formula, space group, system, functional, remark, volume per atom [A^3/atom], measured
Fe3Sn4, C2/m, at 1.5 GPa, PET-OMat-S (machine-learned potential), -, 18, -
TiHfCa2O6, "I4/m, no. 87", -, GGA-PBEsol, -, 12, -
Pt6TiIn, "P4/mmm, no. 123", -, r²SCAN, -, 16, -
Mo5Ru3Ni2, Cm, at 10 GPa, MACE-MPA-0 (machine-learned potential), -, 14, -
SnGeSe2, "P4/mmm, no. 123", -, SevenNet-l3i5 (machine-learned potential), -, 26, -
Ru5Ir, "Cmmm, no. 65", -, GGA-PBEsol, -, 13, -
Ta8Co, I4/mmm, -1% biaxial strain in the (001) plane, r²SCAN+rVV10, -, 17, -
PtNiBa2O6, "P3m1, no. 156", -, CHGNet 0.3.0+D3(BJ) (machine-learned potential), doubtful, 14, -
Co2Mo2Si3Ge, P4mm, -, BEEF-vdW, -, 13, -
KO, "Cmce, no. 64", -, GGA-PBEsol, -, 19, volume 19.10 Å³/atom (diffraction)
2H-TaS2, -, "(0001) biaxial strain, ε = +0.5%", rVV10, -, 20, unstrained TaS2 (P63/mmc): volume 19.18 Å³/atom (diffraction)
Bi4Pd3NiZr4, "Fmm2, no. 42", -, r²SCAN+rVV10, -, 24, -
Al4ScN5, "Imm2, no. 44", -, N12, -, 11, -
C14H8Fe2N6O4S4, P-1, at 6 GPa, HSE06+D3, -, 10, "C14H8Fe2N6O4S4 (P-1) at ambient pressure: volume 12.81 Å³/atom (273 K, diffraction)"
Co3FeSc4, "P4/mmm, no. 123", -, rMS-RPBEl, -, 15, -
In2Cd2AuRh, "P4/mmm, no. 123", -, HSE, -, 22, -
Y2ZnSb4, P-4m2, -, MS0, -, 26, -
SnMgSb2O8, "C2/m, no. 12", -, MACE-MPA-0+D3(BJ) (machine-learned potential), -, 13, -
C7H5BrS2, "P21, no. 4", -, r²SCAN+D3(BJ), -, 13, -
CsTl2NbSe4, I-42m, -, HSE, -, 35, -
Sr3Fe3Si2NbO14, P321, spins parallel, PBEsol+U, -, 13, -
ZrTi4Ir, C2/m, +1.5% biaxial strain in the (001) plane, CHGNet 0.3.0 (machine-learned potential), -, 18, -
Ti3B2O, "Immm, no. 71", -, r²SCAN+D3(BJ)-ATM, -, 11, -
YLaO3, "R-3, no. 148", -, GGA-PBEsol, -, 16, -
PdCoSi2, "P4mm, no. 99", -, LDA, -, 12, -
SrO2, I4/mmm, +1% uniaxial strain along [100], LDA, -, 13, unstrained SrO2 (I4/mmm): volume 13.76 Å³/atom (diffraction)
Zn4La3Si2, "P-62m, no. 189", -, HSEsol+SOC, -, 22, -
Cr9W4, "R-3m, no. 166", -, r²SCAN+rVV10, -, 13, -
Al3B3Sb4As2, "P3m1, no. 156", -, HSE, -, 22, -
IrMn2O4, "P2/m, no. 10", -, GGA-PBEsol, -, 11, -
W6Ta2Ti, "P-31m, no. 162", -, GGA-PBEsol, -, 16, -
YLiCs2I6, "Fm-3m, no. 225", -1% uniaxial strain parallel to [110], HSE, -, 43, -